When monoclinic CuAg$_2$TaSSe$_3$ [#8] is calculated with mBJ, the reciprocal of the direction-averaged inverse hole effective mass is 1.127 mₑ. We ran BEEF-vdW on tetragonal Cu$_2$MnSiS$_4$ [#121] and found that its reciprocal of the direction-averaged inverse hole effective mass is 0.603 mₑ and its maximum atom-resolved spin moment is 4.248 Bohr magnetons. Measurements on Cu2MnSiS4 (Pmn21) find an ordered moment of 4.1 μB (for Mn, give or take 0.1, at 2 K, by neutron diffraction, on a powder). When trigonal Sb$_4$TeSe$_3$Br$_4$ [#156] is calculated with r2SCAN+D3(BJ), the reciprocal of the direction-averaged inverse hole effective mass is 0.856 mₑ, the shear modulus (VRH average) is 11.30 GPa, the polycrystalline Young's modulus (Hill) is 28.77 GPa, the elastic stiffness coefficient c$_{11}$ is 50.46 GPa, the elastic stiffness coefficient c$_{12}$ is 16.21 GPa and the elastic stiffness coefficient c$_{13}$ is 11.06 GPa. We ran MS-B86bl on LuScS2Br2 [Pmm2] and found that its reciprocal of the direction-averaged inverse hole effective mass is 0.517 mₑ. We ran r2SCAN on monoclinic Br₆KRb₅ [Cm] (remark: doubtful) and found that its reciprocal of the direction-averaged inverse hole effective mass is 1.629 mₑ. We ran r2SCAN+D3(BJ) on a 2D form of Sn$_3$S$_2$Se$_4$ and found that its reciprocal of the direction-averaged inverse hole effective mass is 0.413 mₑ. We ran BLYP on orthorhombic CsLiCu$_2$Br$_4$ [#23] and found that its reciprocal of the direction-averaged inverse hole effective mass is 1.971 mₑ. When Ac4Cd4AsP3O4 [I4mm] is calculated with PBEsol, the reciprocal of the direction-averaged inverse hole effective mass is 0.293 mₑ and the excess enthalpy over a mechanical mixture of P4/nmm AcCdPO and P4/nmm AcCdAsO is 1.079 meV per atom. We ran PBEsol on rhombohedral Y$_2$BiSbO$_6$ [#146] and found that its reciprocal of the direction-averaged inverse hole effective mass is 2.495 mₑ and its excess enthalpy over a mechanical mixture of R3c YBiO$_3$ and R3c YSbO$_3$ is 15.53 meV per atom. We ran LDA on BaMgBiH [P3m1] and found that its reciprocal of the direction-averaged inverse hole effective mass is 0.407 mₑ. When rhombohedral InGaSTe [#160] is calculated with r2SCAN+D3(BJ)-ATM+SOC, the reciprocal of the direction-averaged inverse hole effective mass is 0.304 mₑ. When orthorhombic Al$_4$In$_2$PSb$_5$ [#39] is calculated with PBEsol, the reciprocal of the direction-averaged inverse hole effective mass is 0.139 mₑ and the excess enthalpy over a mechanical mixture of Pmm2 In$_6$PSb$_5$ and Pmm2 Al$_6$PSb$_5$ is 2.708 meV per atom. When monoclinic Hf$_2$SnS$_2$Se$_4$ [#8] is calculated with r2SCAN+D3(BJ), the reciprocal of the direction-averaged inverse hole effective mass is 0.293 mₑ. We ran PBEsol on monoclinic MgZnGe$_4$O$_{10}$ [#5] (remark: doubtful) and found that its reciprocal of the direction-averaged inverse hole effective mass is 2.646 mₑ. When orthorhombic Sr$_5$CaHfO$_8$ [#71] is calculated with r2SCAN (remark: doubtful), the reciprocal of the direction-averaged inverse hole effective mass is 1.298 mₑ. We ran PBEsol on triclinic NaLi$_3$H$_{12}$Si$_8$O$_{24}$ [#1] (remark: doubtful: the cell isn't fully relaxed) and found that its reciprocal of the direction-averaged inverse hole effective mass is 8.593 mₑ, its shear modulus (VRH average) is 27.86 GPa, its polycrystalline Young's modulus (Hill) is 67.00 GPa, its largest normal-mode wavenumber at the simulation cell's Brillouin-zone center is 3459 1/cm, its excess enthalpy over a mechanical mixture of Fdd2 NaH$_3$Si$_2$O$_6$ and Fdd2 LiH$_3$Si$_2$O$_6$ is 0.451 meV per atom and its Poisson's ratio from the Hill-averaged bulk and shear moduli is 0.203. We ran rev-vdW-DF2 on monoclinic Ga$_4$Te$_2$SeS [#6] (remark: doubtful: the gap is so narrow that the bands may be inverted) and found that its reciprocal of the direction-averaged inverse hole effective mass is 0.169 mₑ. We ran PBEsol on monoclinic Hf$_3$SnO$_8$ [#3] (remark: doubtful) and found that its reciprocal of the direction-averaged inverse hole effective mass is 2.202 mₑ. We ran HSE06 on rhombohedral KNa$_2$Au$_3$P$_2$ [#166] and found that its reciprocal of the direction-averaged inverse hole effective mass is 0.292 mₑ. We ran r2SCAN on HfGeO4 [P4/nbm] (remark: doubtful: two programs disagree under PBEsol) and found that its reciprocal of the direction-averaged inverse hole effective mass is 2.047 mₑ. When monoclinic Al$_2$Si$_2$O$_7$ [#12] is calculated with r2SCAN (remark: doubtful), the reciprocal of the direction-averaged inverse hole effective mass is 1.909 mₑ. We ran PBEsol on orthorhombic K$_4$Pd$_2$H$_6$BrCl [#44] (remark: doubtful) and found that its reciprocal of the direction-averaged inverse hole effective mass is 0.866 mₑ. When tetragonal Rb$_2$Tl$_4$TaNbSe$_8$ [#111] is calculated with PBEsol, the reciprocal of the direction-averaged inverse hole effective mass is 0.519 mₑ, the largest normal-mode wavenumber at the simulation cell's Brillouin-zone center is 315.9 1/cm and the median photon energy of the optical transitions is 4.096 eV. When Sn2PbTeO4Br2 [Amm2] is calculated with PBEsol, the reciprocal of the direction-averaged inverse hole effective mass is 1.118 mₑ, the shear modulus (VRH average) is 25.88 GPa, the polycrystalline Young's modulus (Hill) is 66.32 GPa, the largest normal-mode wavenumber at the simulation cell's Brillouin-zone center is 549.8 1/cm, the Poisson's ratio from the Hill-averaged bulk and shear moduli is 0.281 and the longitudinal wave velocity of the polycrystalline aggregate is 3.512 km/s. We ran PBEsol on orthorhombic ordered CsK₀.₂₅Rb₀.₇₅HgTe [P222] and found that its reciprocal of the direction-averaged inverse hole effective mass is 0.689 mₑ and its excess enthalpy over a mechanical mixture of P4222 CsRbHgTe and P4222 CsKHgTe is 2.268 meV per atom. When a 2D form of monoclinic BiSb$_5$SeTe$_8$ [#8] (1-layer slab) is calculated with LDA, the reciprocal of the direction-averaged inverse hole effective mass is 0.524 mₑ. We ran TM on monoclinic CaZnAs [#12] and found that its reciprocal of the direction-averaged inverse hole effective mass is 0.732 mₑ. When In2PSb [C2] is calculated with r2SCAN (remark: doubtful: the gap is so narrow that the bands may be inverted), the reciprocal of the direction-averaged inverse hole effective mass is 0.065 mₑ. When tetragonal FrLiHgSe$_2$ [#119] is calculated with HSE06, the reciprocal of the direction-averaged inverse hole effective mass is 0.433 mₑ. We ran r2SCAN on monoclinic Cu$_4$Mg$_2$TiSnS$_2$Te$_6$ [#8] and found that its reciprocal of the direction-averaged inverse hole effective mass is 0.377 mₑ and its excess enthalpy over a mechanical mixture of Cm Cu$_2$MgSnSTe$_3$ and Cm Cu$_2$MgTiSTe$_3$ is 2.057 meV per atom. We ran r2SCAN on MgNbRuAl [F-43m] (remark: doubtful) and found that its reciprocal of the direction-averaged inverse hole effective mass is 0.354 mₑ. We ran r2SCAN+D3(BJ) on a 2D form of monoclinic Mo$_3$S$_2$Se$_4$ [#8] (1-layer slab) and found that its reciprocal of the direction-averaged inverse hole effective mass is 0.604 mₑ.